Calculated properties

| compound | symmetry | system | theory | result | lab value |
|---|---|---|---|---|---|
| La₂GaTe | P4/mmm | - | PET-MAD-S 1.6 (machine-learned potential) | cell volume per atom 32.7 Å3/atom | - |
| Mg2AgAlSe4 | I-42m | - | MACE-MPA-0+D3(BJ) (machine-learned potential) | cell volume per atom 25.1 Å3/atom | - |
| Ba₄Zn₆TlCdSn₈ | I4̄2m | - | DFT (PBEsol) | electronic density of states near the Fermi level (within about 0.4 eV) 0.280 states/eV per atom | - |
| LaHfNO₂ | I2₁2₁2₁ | external pressure of 2.5 GPa | HSE06@PBE | computed bandgap energy 3.69 eV | LaHfNO2 (Pnma) at ambient pressure: band gap = 3.35 eV |
| C₃H₉ISn | P2₁/m | - | HSE12 | computed min. direct gap 5.137 eV | - |
| UNi₄Al | F4̄3m | ε_biax = +3% in the (001) plane | HSE06 hybrid DFT | computed bandgap energy 0.00 eV | - |
| Cu2Se3 | R-3m | on the lattice of Cu2Te3 | rMS-RPBEl | electronic density of states near the Fermi level (within about 0.2 eV) 0.553 states/eV per atom | - |
| Ag₃VSe₄ | Ima2 | - | HSE06 hybrid DFT | maximum site-projected spin moment 1.247 μ_B | - |